DFT results

cubic NbNi (Pm-3m) by RPA@r²SCAN (remark: doubtful: it includes the strain energy of another functional's geometry) → energy of formation -0.01 eV/atom; vs expt.: NbNi (phase not stated): formation enthalpy = -45.2 kJ/mol
monoclinic Pt3Fe8Ni (P2/m) by PBEsol → net moment 1.87 μB/atom
tetragonal Al3CuAs2Te2 (P-4m2) by PBEsol → energy of formation -0.35 eV/atom
ZrCo5 (F-43m) by PBEsol (remark: without LO-TO splitting) → top optical phonon 376 cm-1
trigonal Sn4Pd3Co (P-3m1) by PBEsol → lowest optical phonon at the zone centre (negative if imaginary) 77.14 cm⁻¹
orthorhombic Al3GaP2As2 (Cmm2) by HSE06 → calculated band gap 1.94 eV
cubic BiSc3N (Pm-3m) by LDA (remark: doubtful: it includes the strain energy of another functional's geometry) → energy of formation -1.26 eV/atom
hexagonal Al3Ni2U (P6/mmm) by PBEsol (remark: not the ground state) → lattice constant a 5.126 Å, lattice constant c 3.992 Å, density 7.978 g/cm³, mean distance to the nearest neighbour 2.564 Å; vs expt.: a = 5.219, c = 4.018 Å (295 K, neutron powder diffraction)
C14H16Cu2N8S4 (P-1), at 2 GPa by PBEsol+SOC → net moment 0.05 μB/atom
orthorhombic TaLi2O3 (Immm) by r²SCAN → energy of formation -2.62 eV/atom
monoclinic Ti2HfN3 (C2/m), (010) plane strained biaxially by +0.5% by PET-OMat-S (machine-learned potential) → energy relative to the unstrained cell 0.850 meV/atom, mean in-plane stress, positive in tension 2.595 GPa
rhombohedral Rh3Te2 (R32) by PET-OMat-S (machine-learned potential) (remark: without LO-TO splitting) → top optical phonon 207 cm-1
trigonal Sn2Ti2S5Se3 (P3m1), at 2 GPa by HSE06+D3 → volume 21.1 Å³/atom
beta-Ni2P2O7 by PBEsol → largest spin moment on one atom 1.623 μB
cubic PbRhTiLi (F-43m) by r²SCAN → bulk modulus 127 GPa
Sc2Ti3N4 (P-3m1), +2% biaxial strain in the (0001) plane, other dimensions held by PBEsol → density of states within about 0.2 eV of the Fermi level 0.478 states/eV per atom, energy relative to the unstrained cell 13.72 meV/atom, mean in-plane stress, positive in tension 9.976 GPa